Computed values

| crystal | space group | system | theory | remark | result | observed |
|---|---|---|---|---|---|---|
| Ga$_{2}$NbZr$_{3}$N$_{2}$ | P3m1 | - | HISS | - | density of states within about 0.2 eV of the Fermi level 0.367 states/eV per atom | - |
| Cu2ScGaSe4 | I-42m | - | N12 | - | elastic constant C13 53.02 GPa; elastic constant C33 74.37 GPa; elastic constant C44 20.66 GPa; Poisson's ratio (Hill average) 0.384 | - |
| Ga$_{4}$NP$_{2}$As | P$\bar{4}$m2 | - | vdW-DF3-opt1 | doubtful: it includes the strain energy of another functional's geometry | formation energy -0.29 eV per atom | - |
| SnSrSSe | P4/mmm | at the lattice parameters of SrPbSSe | r2SCAN | - | lowest optical phonon at the zone centre (negative if imaginary) -141.8 cm⁻¹ | - |
| Ga$_{3}$ZnTi$_{2}$ | R$\bar{3}$m | - | vdW-DF2 | - | computed band gap 0.00 eV | - |
| Zr$_{3}$Se$_{2}$S | R32 | - | PET-OMAD-S (machine-learned potential) | - | transverse speed of sound in a polycrystal 3.476 km/s; elastic Debye temperature 431.9 K | - |
| In$_{2}$MgO$_{4}$ | Cmcm | - | HSE06 | - | computed smallest direct gap 3.105 eV | - |
| W$_{2}$Ca$_{3}$O$_{9}$ | R$\bar{3}$m | - | PBEsol | doubtful | hole mass (harmonic mean over directions) 1.353 m_e | - |
| ZnRh$_{3}$W$_{2}$ | P4/mmm | - | HSE06 | - | density of states within about 0.2 eV of the Fermi level 0.398 states/eV per atom | - |
| V2H | C2/m | - | r²SCAN+SOC | doubtful: it includes the strain energy of another functional's geometry | formation energy -0.18 eV per atom | - |
| GaAl$_{2}$P$_{3}$ | R3 | - | OFR2 | - | formation energy -0.59 eV per atom | - |
| LiKGeCl$_{6}$ | F$\bar{4}$3m | - | LDA+SOC | - | electron effective mass 0.36 electron masses | - |
| NbTaHf$_{2}$Ge$_{2}$ | Immm | - | HSE06 | without LO-TO splitting | highest zone-center phonon 282 cm⁻¹ | - |
| Ta$_{3}$CN$_{2}$ | Amm2 | - | r2SCAN | - | lowest optical phonon at the zone centre (negative if imaginary) 131.3 cm⁻¹ | - |
| Al$_{2}$Se$_{5}$ | C2/m | uniaxial strain ε = -1% along [010] | r²SCAN+D3(BJ) | - | computed smallest direct gap 1.839 eV | - |
| CuCaF$_{4}$ | P2$_{1}$/c | - | r2SCAN | - | formation energy -3.00 eV per atom | - |
| CuTiB | Cmcm | - | N12 | - | volume 10.7 Å³ per atom | - |
| V$_{4}$NbTa | F$\bar{4}$3m | - | PBEsol | - | lowest optical phonon at the zone centre (negative if imaginary) 162.5 cm⁻¹ | - |
| ZnAu2Al | P4/mmm | on the lattice of MgAu2Al | LDA | - | density of states within about 0.2 eV of the Fermi level 0.264 states/eV per atom; mean Fermi velocity 11.88 10⁵ m/s | - |
| SnMg$_{3}$O | Pm$\bar{3}$m | - | WC | without LO-TO splitting | highest zone-center phonon 320 cm⁻¹ | - |
| InSc$_{3}$N$_{4}$ | Pm$\bar{3}$m | - | PET-OMat-S (machine-learned potential) | - | mean lattice thermal conductivity at 300 K 14.46 W/(m K); mean lattice thermal conductivity at 300 K with a single isotope of each element 14.47 W/(m K) | - |
| AuLaSi | P6$_{3}$/mmc | - | r2SCAN | - | density of states within about 0.2 eV of the Fermi level 0.444 states/eV per atom; Drude plasma energy (mean over directions) 2.559 eV; Drude plasma energy (in the basal plane) 2.966 eV; Drude plasma energy (along c) 1.433 eV; resistivity times mean free path, ρλ (mean over directions) 35.63 10⁻¹⁶ Ω m²; resistivity times mean free path, ρλ (in the basal plane) 28.04 10⁻¹⁶ Ω m² | - |
| IrNi | Pm-3m | on the lattice of IrAl | PBEsol | without LO-TO splitting | highest zone-center phonon 191 cm⁻¹ | - |
| RhNiF$_{6}$ | R$\bar{3}$ | (0001)-plane biaxial strain: -2.4% | PET-OMat-S (machine-learned potential) | - | lowest optical phonon at the zone centre (negative if imaginary) 137.4 cm⁻¹ | - |
| YKSe2 | P-3m1 | - | r2SCAN | - | volume 29.5 Å³ per atom | - |
| Bi$_{4}$AlIn$_{3}$ | P$\bar{4}$3m | - | PBEsol | - | volume 36.4 Å³ per atom | - |
| GaZn$_{3}$Pd$_{3}$Ba$_{3}$Si$_{2}$ | Cm | - | HSE06 | - | formation energy -0.56 eV per atom | - |
| Sr2LuWO6 | C2/m | - | PET-OMAD-S (machine-learned potential) | - | volume 13.5 Å³ per atom | - |
| CdAu | Pnma | - | rMS-RPBEl | - | volume 18.6 Å³ per atom | CdAu (Pm-3m): volume = 18.30 Å³/atom (diffraction) |
| Cd2Hg2ZnS5 | I-4m2 | - | r²SCAN+rVV10 | - | electron effective mass 0.10 electron masses | - |
| Sc$_{2}$Ba$_{2}$O$_{5}$ | P4/mmm | - | MACE-MPA-0 (machine-learned potential) | - | volume 16.2 Å³ per atom | - |
| ZnScInO$_{4}$ | R3m | - | LDA | doubtful: it includes the strain energy of another functional's geometry | formation energy -2.51 eV per atom | - |